Simulation summary

zinc disulfide (ZnS2) [#205]; r2SCAN-L; formation energy: -0.48 eV/atom
senarmontite (antimony(III) oxide); MS2; formation energy: -1.30 eV/atom; vs lab value: formation enthalpy = -711.3 kJ/mol, or -1.474 eV/atom (cubic, 298 K)
β-RuP4 [P-1]; r2SCAN; formation energy: -0.52 eV/atom
CsCl-type YAg; r2SCAN; formation energy: -0.32 eV/atom; vs lab value: formation enthalpy = -53.6 kJ/mol